Calculated properties

According to MACE-MPA-0 (machine-learned potential), AlGaRu2 (P4/mmm, No. 123) has a second-order elastic constant C44 of 104.1 GPa, a Poisson's ratio from the Hill-averaged bulk and shear moduli of 0.268, a polycrystalline P-wave velocity of 6.092 km/s, a vt (polycrystal) of 3.431 km/s and a θD from elastic constants of 473.6 K. At the PBEsol level, GeZnZr2 (P4/mmm, No. 123) shows a second-order elastic constant C44 of 64.84 GPa, a directionally averaged bare plasma frequency of 4.894 eV, a ħω_p,ab of 5.519 eV, a c-axis Drude plasma frequency of 3.305 eV, a ρ0λ averaged over transport directions of 9.683 10⁻¹⁶ Ω m² and an ab-plane ρ × λ of 7.539 10⁻¹⁶ Ω m². According to PET-OMAD-S (machine-learned potential), Ga2Ru (I4/mmm, No. 139) has a second-order elastic constant C44 of 113.0 GPa, a Poisson's ratio from the Hill-averaged bulk and shear moduli of 0.278, a polycrystalline P-wave velocity of 5.425 km/s, a vt (polycrystal) of 3.011 km/s and a θD from elastic constants of 416.0 K. In experiments on Ga2Ru (orthorhombic TiSi2 type, Fddd), the Debye temperature is 450 K (ceramic, from elastic constants, ultrasonic pulse echo). According to HSE06, HfRuVSi2 (I-4m2) (remark: doubtful) has a second-order elastic constant C44 of 89.40 GPa. At the PET-MAD-S 1.6 (machine-learned potential) level, Fr2AsOF5 (I4mm) shows a second-order elastic constant C44 of 5.05 GPa, a Poisson's ratio from the Hill-averaged bulk and shear moduli of 0.355, a polycrystalline P-wave velocity of 2.433 km/s, a vt (polycrystal) of 1.153 km/s and a θD from elastic constants of 139.8 K. At the MACE-MPA-0 (machine-learned potential) level, AlC3Nb2Ti (R3m, No. 160) (remark: doubtful: the cell is unstable against strain in DFT) shows a second-order elastic constant C44 of 26.23 GPa, a Poisson's ratio from the Hill-averaged bulk and shear moduli of 0.373, a polycrystalline P-wave velocity of 6.522 km/s, a vt (polycrystal) of 2.938 km/s and a θD from elastic constants of 432.9 K. At the PET-MAD-S 1.6 (machine-learned potential) level, sodium azide (NaN3) (I4/mcm, No. 140) shows a second-order elastic constant C44 of 8.84 GPa, a Poisson's ratio from the Hill-averaged bulk and shear moduli of 0.279, a polycrystalline P-wave velocity of 4.989 km/s, a vt (polycrystal) of 2.763 km/s and a θD from elastic constants of 394.9 K. According to r2SCAN+D3(BJ), AsLaMn (P4/nmm, No. 129) (remark: doubtful) has a second-order elastic constant C44 of 40.07 GPa, a Poisson's ratio from the Hill-averaged bulk and shear moduli of 0.239, a polycrystalline P-wave velocity of 4.412 km/s, a vt (polycrystal) of 2.585 km/s and a θD from elastic constants of 304.0 K. At the PET-OMAD-S (machine-learned potential) level, Cd2MgSe3 (P-3m1, No. 164) shows a second-order elastic constant C44 of 36.67 GPa, a Poisson's ratio from the Hill-averaged bulk and shear moduli of 0.288, a polycrystalline P-wave velocity of 4.241 km/s, a vt (polycrystal) of 2.313 km/s and a θD from elastic constants of 275.4 K. At the MACE-MPA-0 (machine-learned potential) level, Fe2H2OS2Sr2 (I4/mmm, No. 139) shows a second-order elastic constant C44 of 28.70 GPa, a Poisson's ratio from the Hill-averaged bulk and shear moduli of 0.264, a polycrystalline P-wave velocity of 4.481 km/s, a vt (polycrystal) of 2.538 km/s and a θD from elastic constants of 327.6 K. At the PBEsol level, AsIn3PSb (P3m1, No. 156) shows a second-order elastic constant C44 of 21.84 GPa, a Poisson's ratio from the Hill-averaged bulk and shear moduli of 0.299, a Vickers hardness HV from an empirical formula of 3.692 GPa, a polycrystalline P-wave velocity of 3.973 km/s, a vt (polycrystal) of 2.126 km/s and a θD from elastic constants of 229.4 K. At the PET-OMAD-S (machine-learned potential) level, NbTa3W4 (P4/mmm, No. 123) shows a second-order elastic constant C44 of 60.19 GPa, a Poisson's ratio from the Hill-averaged bulk and shear moduli of 0.379, a polycrystalline P-wave velocity of 4.232 km/s, a vt (polycrystal) of 1.865 km/s and a θD from elastic constants of 246.1 K. At the PET-OMat-S (machine-learned potential) level, Ag4AlInSc6 (I4/mmm, No. 139) shows a second-order elastic constant C44 of 50.64 GPa, a Poisson's ratio from the Hill-averaged bulk and shear moduli of 0.333, a polycrystalline P-wave velocity of 4.500 km/s, a vt (polycrystal) of 2.254 km/s and a θD from elastic constants of 274.4 K. At the PET-MAD-S 1.6 (machine-learned potential) level, Cd4S2SeTe (P-4m2) shows a second-order elastic constant C44 of 22.93 GPa, a Poisson's ratio from the Hill-averaged bulk and shear moduli of 0.356, a polycrystalline P-wave velocity of 3.696 km/s, a vt (polycrystal) of 1.749 km/s and a θD from elastic constants of 191.8 K. At the PET-OMAD-S (machine-learned potential) level, CaRuAl2 (P4/mmm) shows a second-order elastic constant C44 of 67.16 GPa, a Poisson's ratio from the Hill-averaged bulk and shear moduli of 0.215, a polycrystalline P-wave velocity of 6.067 km/s, a vt (polycrystal) of 3.657 km/s and a θD from elastic constants of 461.5 K. According to PET-MAD-S 1.6 (machine-learned potential), AlNbRh2 (P4/mmm, No. 123) has a second-order elastic constant C44 of 85.14 GPa, a Poisson's ratio from the Hill-averaged bulk and shear moduli of 0.320, a polycrystalline P-wave velocity of 5.713 km/s, a vt (polycrystal) of 2.939 km/s and a θD from elastic constants of 401.1 K.